Computed values

lead cadmium bromide PbCdBr₄ (I4₁/a) by optB86b-vdW => ΔHf -0.85 eV atom⁻¹
Bi₂TiTeO₈ (P1̄) by G₀W₀@r2SCAN (with r2SCAN's spin-orbit coupling added) => minimum vertical band gap from one-shot GW with spin-orbit coupling 3.91 eV, smallest vertical gap minus band gap by single-shot GW including spin-orbit effects 0.43 eV
RbAgZrTeS2 (P21/m) by r2SCAN => mean atomic volume 26.9 Å3/atom
BiW2S4Cl3 (P312) by r2SCAN => ΔHf -0.97 eV atom⁻¹
nickel aluminum silicide Ni₂AlSi (P4/mmm), (102) face, no spin by r2SCAN => WF 4.86 eV
intermetallic Pt₂Al (I4/mmm) by r2SCAN => ρ_calc 15.83 g/cm^3, E_coh 5.85 eV atom⁻¹, total DOS at the Fermi energy 0.328 per eV per atom
Sm2FeRh5B2 (P4/mbm) by r2SCAN (remark: 4f moments left out) => net magnetization 0.45 μ_B/atom
Zr13Nb6C18O2 (R-3m) by r2SCAN => mean atomic volume 12.4 Å3/atom
Zr5Ge3 (P63/mcm) by r2SCAN => G-modulus 80 GPa, elastic modulus (E) 198 GPa
LiCu3Co6O12 (P-31m) by r2SCAN => bulk modulus B 106 GPa
intermetallic WCo₂Ir (Cmcm) by r2SCAN => maximum local moment m_max 1.27 Bohr magnetons, Js 0.00 T, abs((N_↑ − N_↓)/(N_↑ + N_↓)) at EF 0.00 %, energy of the lowest non-ferromagnetic order relative to the ferromagnetic state -12 meV per magnetic atom
intermetallic Pt₂PbBi (112̄0) (P6̄m2) by RPBE => RPBE ΔE_ads(*O) 1.68 eV, RPBE-calculated adsorption energy E_ads for OOH 3.91 eV, RPBE adsorption energy difference ΔE_O − ΔE_OOH -2.23 eV
3R-copper(I) thiocyanate by HSE06 => mean atomic volume 17.9 Å3/atom [observed: CuSCN (Pbca): volume = 16.53 Å³/atom (diffraction)]
cesium carbide Cs₃C₁₄ (C2/m) by r2SCAN => mean atomic volume 13.1 Å3/atom
ZnTeO₄ (I4₁md) by r2SCAN+rVV10 => ρ_calc 6.42 g/cm^3, energy above the convex hull of competing phases 55 meV/atom, E_coh 3.85 eV atom⁻¹
CdIn₂GeAs₄ (I4̄2m) by r2SCAN+rVV10 => net magnetization 0.00 μ_B/atom
alpha-lithium gallate by HSE06 => theoretical E_gap 6.00 eV [observed: LiGaO2 (orthorhombic, Pna21): band gap = 5.6 eV]
calcium metavanadate (CaV₂O₆) (C2/m) by r2SCAN+U => bulk modulus B 34 GPa [observed: bulk modulus = 49.1 GPa (powder, high-pressure synchrotron X-ray diffraction)]
barium strontium telluride BaSrTe₂ (P4/mmm) by r2SCAN+rVV10 => ρ_calc 4.95 g/cm^3, energy above the convex hull of competing phases 24 meV/atom, E_coh 4.35 eV atom⁻¹
orthorhombic CaVO₃ (Pnma) by r2SCAN => ρ_calc 4.33 g/cm^3, energy above the convex hull of competing phases -15 meV/atom, E_coh 6.08 eV atom⁻¹, total DOS at the Fermi energy 0.31 per eV per atom [observed: density = 4.291 g/cm³ (perovskite type, X-ray cell volume)]
BaSrGaTaO₆ (F4̄3m) by r2SCAN => ΔHf -3.02 eV atom⁻¹
scandium tantalum lead boride Sc₃Ta₂Pb₂B₈ (Pmmm) by r2SCAN => particle elongation (Gibbs–Wulff construction) 1.07, equilibrium morphology flatness 4.5, largest {hkl} Wulff area fraction 69 %, Wulff-shape surface energy Σγ_hkl A_hkl/ΣA_hkl 0.89 J m⁻², formation energy of a 5 nm nanoparticle -0.618 eV atom⁻¹, degree of sphericity of the equilibrium crystal habit 0.64
manganese rhodium telluride MnRhTe (F4̄3m) by r2SCAN => ρ_calc 8.20 g/cm^3, energy above the convex hull of competing phases 31 meV/atom, E_coh 4.10 eV atom⁻¹, total DOS at the Fermi energy 0.43 per eV per atom
cadmium hafnium nitride CdHfN₂ (R3̄m) by HSE06 => theoretical E_gap 2.88 eV